compound	space group	case	functional	remark	mean atomic volume [Å³/atom]	lab value
Ti2NbMoS8	C2/m, no. 12	biaxial ε∥ = -1%, (100) plane	GFN1-xTB (tight binding)	-	17.3	-
CaZrPb2Si2	Imm2, no. 44	-	PBE	-	25.7	-
KBiHf2O6	Amm2, no. 38	-	r2SCAN	-	14.0	-
AuAg8In2Sb	Amm2, no. 38	-	PBEsol	-	18.3	-
CoPdSi2	P4/mmm, no. 123	-	PBEsol	-	12.2	-
Sn7Ge	P-43m, no. 215	-	PBEsol	-	33.5	-
Ta5MoN6	P-6m2, no. 187	-	vdW-DF-C09	-	10.6	-
tetragonal Ruddlesden-Popper Sr3Hf2O7	-	+1% [110] uniaxial strain	PBEsol	-	14.5	-
hexagonal LiZnSb	P63mc, no. 186	at 3 gigapascals	MACE-MPA-0 (machine-learned potential)	-	19.5	-
LiC	Immm, no. 71	-	PBEsol	-	11.4	volume = 11.99 Å³/atom (diffraction)
InGaNAs	Pmm2	-	PBEsol	-	18.6	-
BaTiO3	Amm2, no. 38	biaxial ε∥ = +0.75%, (010) plane	rigid-ion Morse (force field)	doubtful	13.0	unstrained BaTiO3 (Amm2): volume = 12.85 Å³/atom (diffraction)
RuCoNi2Si8	Cmmm, no. 65	at 4 gigapascals	PET-OMAD-S (machine-learned potential)	-	13.0	-
NaSi2N3	Cmc21, no. 36	-	PBE+D3(BJ)	-	10.6	volume = 10.59 Å³/atom (293 K, diffraction)
Pd2NiAg	F-43m, no. 216	at 10 gigapascals	PBE	-	14.2	-
Tl2CdGeTe4	I-42m, no. 121	-	r2SCAN	-	32.6	volume = 31.08 Å³/atom (175 K, diffraction)